Simulation summary

crystal	space group	case	functional	remark	result	expt.
Ga2In2AlN5	R-3m	on the lattice of Sc2In2AlN5	DFT (r2SCAN)	without LO-TO splitting	highest phonon wavenumber at q = 0 (without LO–TO splitting) 618 cm⁻¹	-
Ru2Ga3	I4/mmm	-	SevenNet-l3i5 (machine-learned potential)	-	elastic stiffness c44 18.81 GPa; ν_VRH 0.430; polycrystalline P-wave velocity 4.497 km/s; transverse elastic wave velocity in the polycrystal 1.574 km/s; Debye characteristic temperature from elastic data 219.5 K	-
Cd3Zn3Te5Se	Cm	on the lattice of Pb3Zn3Te5Se	hybrid DFT (HSE06)	-	calculated band gap Eg 1.37 eV	-
In6PSb5	C222	sheared by +2.25% between the [100] and [010] axes	DFT (r2SCAN)	-	mean NN distance 2.731 Å; shortest P–neighbor distance in the first coordination shell 2.607 Å; maximum first-shell bond length around phosphorus 2.620 Å	-
MgLaY	Cmcm	-	DFT (r2SCAN)	-	formation energy from the elements -0.07 eV per atom	-
Cs2HgCl	Cmcm	-	PET-OMat-S (machine-learned potential)	-	G_VRH 2.92 GPa; modulus of elasticity (Hill average) 7.75 GPa; ν_VRH 0.328; polycrystalline P-wave velocity 1.649 km/s; transverse elastic wave velocity in the polycrystal 0.834 km/s; Debye characteristic temperature from elastic data 75.72 K	-
Ca2SrO3	P-3m1	-	hybrid DFT (HSE06)	-	calculated band gap Eg 5.00 eV	-
ordered Mg0.2Hg0.8Se0.2Te0.8	Imm2	-	DFT (r2SCAN)	-	a-axis length 4.585 Å; lattice parameter b 4.595 Å; c-axis lattice parameter 31.98 Å; theoretical density 6.980 g/cm3; mean NN distance 2.774 Å	-
HgSiSbH	P3m1	-	r2SCAN+rVV10	-	electron effective mass 0.31 m_e	-
VNi2Si2	I4/mmm	-	DFT (r2SCAN)	-	theoretical density 6.085 g/cm3; mean NN distance 2.332 Å; a-axis length 3.466 Å; c-axis lattice parameter 10.20 Å; ⟨d⟩ from the V site to its 16 NNs 2.891 Å	-
CClN	Pmmn	-	DFT (LDA)	without LO-TO splitting	highest phonon wavenumber at q = 0 (without LO–TO splitting) 2238 cm⁻¹	highest zone-centre phonon 2210 cm⁻¹ (polycrystal, 78 K, Raman)
CaHfIrAl	F-43m	-	PET-MAD-S 1.6 (machine-learned potential)	-	bulk modulus 115 GPa	-
ordered BaHf0.5Zr0.5O3	Fm-3m	10 GPa	DFT-PBEsol	-	calculated smallest valence-to-conduction band gap at the same k-point 3.478 eV	-
ZrRuRh2B	P4/mmm	-	DFT (r2SCAN)	-	ρ0λ along c 9.347 10⁻¹⁶ Ω m²	-
HfZrRu2As2	P-4m2	-	DFT-PBEsol	without LO-TO splitting	highest phonon wavenumber at q = 0 (without LO–TO splitting) 221 cm⁻¹	-
Ti3MoSi2	Fmm2	-	DFT-PBEsol	-	electrical resistivity at 300 K 39.3 μΩ-cm	-
CaRhGa3	I4mm	-	BEEF-vdW	-	volume per atom 20.1 Å3/atom	-
ordered Sc0.8In0.2N	I4/m	-	DFT (r2SCAN)	-	hole conductivity effective mass (directional harmonic mean) 0.452 m_e; G_VRH 145.3 GPa; modulus of elasticity (Hill average) 352.9 GPa; elastic stiffness c11 381.6 GPa; elastic stiffness c12 111.8 GPa	-
Rb2AuCuSe2	C2/m	uniaxial strain ε = -2% along [001]	SevenNet-0 (machine-learned potential)	-	E_strained − E_unstrained 1.149 meV/atom; uniaxial stress (+ tensile, − compressive) -0.523 GPa	-
Hf4SnPbAs6	I-42m	under biaxial strain of +0.8% in the (100) plane	hybrid DFT (HSE06)	-	E_strained − E_unstrained 2.179 meV/atom; mean in-plane normal stress in the tension-positive convention 2.004 GPa	-
ordered ZnS0.2Se0.8	R3m	-	PET-OMAD-S (machine-learned potential)	-	Tr(κL)/3 at 300 K 14.11 W m⁻¹ K⁻¹; κL (⊥ c, 300 K) 15.18 W m⁻¹ K⁻¹; lattice thermal conductivity parallel to c (300 K) 11.97 W m⁻¹ K⁻¹; lattice thermal conductivity (κxx + κyy + κzz)/3 at 300 K with one isotope per element 14.65 W m⁻¹ K⁻¹	-
Mg6Rh2Pd	P-3m1	-	DFT-PBEsol	-	elastic stiffness c33 158.3 GPa; elastic stiffness c44 34.57 GPa; ν_VRH 0.290; polycrystalline P-wave velocity 5.141 km/s; transverse elastic wave velocity in the polycrystal 2.797 km/s; Debye characteristic temperature from elastic data 364.4 K	-
Cs2TiSe3	Cmcm	+1% biaxial strain in the (010) plane	DFT-PBEsol	-	minimum optical phonon frequency ω_min at the Γ point (imaginary modes negative) 32.62 cm⁻¹	-
PdAu2Zn2	R-3m	(0001) biaxial strain, ε∥ = -1.5%, ε⊥ = 0	DFT (r2SCAN)	-	calculated band gap Eg 0.00 eV	-